{"formula": "V3SbO10", "sg": "Pc", "xc": "r2SCAN+rVV10 with the gap of HSE06, with independent particles", "extinction coefficient k of the film at 248 nm": 1.08, "film n at 248 nm": 2.67}
{"formula": "AlN", "sg": "F-43m", "xc": "r2SCAN", "frequency shift per unit pressure of the highest Gamma-point phonon [cm⁻¹ per GPa]": 4.51, "Grüneisen parameter γ of the highest Γ-point mode": 1.43, "pressure coefficient of the highest-frequency Raman mode [cm⁻¹ per GPa]": 4.51, "min. mode Gruneisen parameter at Γ (wavenumbers over 50 cm⁻¹)": 1.43, "bulk modulus B under hydrostatic conditions [GPa]": 211, "ω_max(Γ) without LO-TO splitting [cm^-1]": 664, "experiment": "AlN (F-43m): highest zone-centre phonon = 646 cm⁻¹ (film, infrared spectroscopic ellipsometry)"}
{"formula": "LiVMoO6", "sg": "R3", "xc": "at 0 K, r2SCAN+rVV10", "largest linear electro-optic coefficient at constant strain [pm/V]": 26.63, "max. n³r^S [pm/V]": 332.1, "constant-strain n³r normalised by the permittivity along the field for the most favourable direction [pm/V]": 19.80}
{"formula": "MgZn3GaAsSe4", "sg": "R3m", "xc": "r2SCAN", "rigidity modulus [GPa]": 29, "E-modulus [GPa]": 75}